DFT results

Calculations on Hf2SnSSe5 (P3m1) with HSE06+D3(BJ) yield a calculated widest gap near the Fermi level of 1.132 eV and a calculated gap between filled and empty levels of 1.132 eV.
Calculations on K1 Li3 O12 Ta4 (Im-3) with HSE yield a calculated widest gap near the Fermi level of 4.474 eV and a calculated gap between filled and empty levels of 4.474 eV.
With CAM-B3LYP, we obtain for Br6 Hf1 V1 (P-31m) a calculated widest gap near the Fermi level of 5.410 eV, a calculated gap between filled and empty levels of 5.410 eV and a largest spin moment on one atom of 2.615 μB.
Calculations on F6 Mg1 O2 V2 (C2) with r²SCAN yield a calculated widest gap near the Fermi level of 1.924 eV and a calculated gap between filled and empty levels of 0.975 eV.
Calculations on a neutral missing O atom (VO) (next to 1 Cr and 2 Pd) in a sheet of Cr1 O6 Pd2 (27-atom host supercell) with HSEsol (remark: doubtful: the run may have ended in a false, metastable or unconverged electronic or spin state) yield a calculated widest gap near the Fermi level of 1.109 eV and a calculated gap between filled and empty levels of 1.109 eV.
With r2SCANh, we obtain for F substituting for O (next to 2 Hf and 1 Mn) in HfMnO4 (P2/c) (1 in 16) (remark: not the ground state) a calculated widest gap near the Fermi level of 1.914 eV, a calculated gap between filled and empty levels of 1.914 eV, a net spin moment of the cell of 13 μB and a largest spin moment on one atom of 3.720 μB.
With GGA-PBEsol, we obtain for Cd4 Hg1 S4 Se1 (Cm) a calculated widest gap near the Fermi level of 0.360 eV and a calculated gap between filled and empty levels of 0.360 eV.
Calculations on a neutral Na-on-Li antisite defect (NaLi) in H2 Li1 Na1 S2 (C2) (24-atom host supercell) with GGA-PBEsol yield a calculated widest gap near the Fermi level of 3.139 eV and a calculated gap between filled and empty levels of 3.139 eV.
Calculations on Ru substituting for In (site 1 of 7) in In7P4As3 (R3m) (1 in 21) with HSE (remark: doubtful) yield a calculated widest gap near the Fermi level of 0.309 eV, a net spin moment of the cell of 1 μB and a largest spin moment on one atom of 0.582 μB.
In experiments on undoped ZnSnP2 (chalcopyrite, I-42d), the band gap is 1.66 eV (at Γ). With HISS, we obtain for a substitutional Ta impurity at the Zn site (TaZn) in ordered chalcopyrite ZnSnP2 (substitution level 1/8) a calculated widest gap near the Fermi level of 0.635 eV and a calculated gap between filled and empty levels of 0.000 eV.
With r2SCAN+D3(BJ)+SOC, we obtain for a substitutional C impurity at the P site (CP) (site 1 of 2) in Al3 As2 P1 (Pm) (substitution level 1/8) a calculated widest gap near the Fermi level of 1.553 eV and a calculated gap between filled and empty levels of 0.000 eV.
Calculations on a substitutional Lu impurity at the In site (LuIn) in delafossite CuInO2 (substitution level 1/7) with HSE yield a calculated widest gap near the Fermi level of 1.942 eV and a calculated gap between filled and empty levels of 1.942 eV.
Calculations on a neutral Na-on-Au antisite in NaAu3TiTe4 (P-43m) (36-atom cell) with r²SCAN yield a calculated widest gap near the Fermi level of 1.052 eV and a calculated gap between filled and empty levels of 1.052 eV.
Calculations on Ca3 In1 Na3 P4 (P63mc) with PBEsol0 yield a calculated widest gap near the Fermi level of 2.229 eV and a calculated gap between filled and empty levels of 2.229 eV.
With HSE, we obtain for PbCdSeTe (P1) a calculated widest gap near the Fermi level of 0.839 eV and a calculated gap between filled and empty levels of 0.839 eV.
In experiments on undoped CaF2 (fluorite, Fm-3m), the band gap is 12.0 eV. With LDA, we obtain for a substitutional Ga impurity at the Ca site (GaCa) in cotunnite-type CaF2 (substitution level 1/8) (remark: doubtful) a calculated widest gap near the Fermi level of 3.665 eV.
Calculations on Ba1 La2 O4 (Cmcm) with HSE yield a calculated widest gap near the Fermi level of 4.043 eV and a calculated gap between filled and empty levels of 4.043 eV.
Calculations on Bi substituting for Mg (site 2 of 2) in MgS (Pmmn) (1 in 24) with GW (G0W0@r2SCAN) yield a calculated widest gap near the Fermi level of 2.031 eV and a calculated gap between filled and empty levels of 2.031 eV.
Calculations on a substitutional Sb impurity at the Cd site (SbCd) (site 5 of 5) in Cd5 S6 Te2 Zn3 (R3m) (substitution level 1/15) with HSE yield a calculated widest gap near the Fermi level of 0.541 eV, a calculated gap between filled and empty levels of 0.541 eV, a net spin moment of the cell of 1 μB and a largest spin moment on one atom of 0.337 μB.
Calculations on a substitutional Ge impurity at the Si site (GeSi) in CaZnSi2O6 clinopyroxene (substitution level 1/8) with SCAN+rVV10 yield a calculated widest gap near the Fermi level of 4.498 eV and a calculated gap between filled and empty levels of 4.498 eV.
Calculations on In3GaSe4 (P1) with HSE06+D3(BJ) yield a calculated widest gap near the Fermi level of 1.256 eV and a calculated gap between filled and empty levels of 1.256 eV.
Calculations on a neutral Sn-on-Sc antisite defect (SnSc) in Ag1 Sc1 Se4 Sn2 (P2/m) (32-atom host supercell) with LDA yield a calculated widest gap near the Fermi level of 0.237 eV and a calculated gap between filled and empty levels of 0.000 eV.
Experiment gives undoped BeSe (F-43m) a band gap of 4.2 eV. Calculations on a substitutional P impurity at the Be site (PBe) in B3 BeSe (substitution level 1/27) with r²SCAN yield a calculated widest gap near the Fermi level of 0.821 eV and a calculated gap between filled and empty levels of 0.000 eV.
As measured, Al2O3 (C2/m) has a band gap of 7.4 eV (θ). With r²SCAN, we obtain for theta-Al2O3 a calculated widest gap near the Fermi level of 5.572 eV and a calculated gap between filled and empty levels of 5.572 eV.
Calculations on a substitutional As impurity at the Se site (AsSe) (site 3 of 5) in ordered Hf0.4Zr0.6Se2 (P-1) (substitution level 1/20) with MS-B86bl yield a calculated widest gap near the Fermi level of 0.328 eV and a calculated gap between filled and empty levels of 0.000 eV.
With SOGGA11, we obtain for As3 Cs1 Mg2 Zn2 (P-4m2) a calculated widest gap near the Fermi level of 1.133 eV and a calculated gap between filled and empty levels of 1.133 eV.
Measurements on Sr3V2O8 (R-3m) find a band gap of 3.75 eV (powder, UV-vis diffuse reflectance). With DD-r2SCANH, we obtain for Sr3V2O8 (R-3m) a calculated widest gap near the Fermi level of 6.627 eV and a calculated gap between filled and empty levels of 6.627 eV.
Calculations on a neutral missing Mn atom (VMn) in Mg3 Mn1 N3 (Cmcm) (28-atom host supercell) with HSE (remark: doubtful) yield a calculated widest gap near the Fermi level of 1.521 eV.
Calculations on As5 Ga6 Sb1 (P3m1) with HSE yield a calculated widest gap near the Fermi level of 0.361 eV and a calculated gap between filled and empty levels of 0.361 eV.
Calculations on Na2 Nb1 S4 V1 (P-6m2) with HSE (remark: doubtful: a missing or small moment may come from starting with too little spin, or none) yield a calculated widest gap near the Fermi level of 0.325 eV and a calculated gap between filled and empty levels of 0.325 eV.
Calculations on a neutral Al-on-Sb antisite defect (AlSb) (next to 1 Al and 3 Ga) in Al3 As6 Ga5 Sb2 (Pm) (32-atom host supercell) with r2SCAN+D3(BJ) yield a calculated widest gap near the Fermi level of 0.355 eV and a calculated gap between filled and empty levels of 0.000 eV.
In experiments on undoped Cu2ZnGeS4 (orthorhombic, Pmn21), the band gap is 2.1 eV. With HSE, we obtain for a substitutional W impurity at the Zn site (WZn) in orthorhombic Cu2ZnGeS4 (substitution level 1/4) a calculated widest gap near the Fermi level of 0.888 eV and a calculated gap between filled and empty levels of 0.888 eV.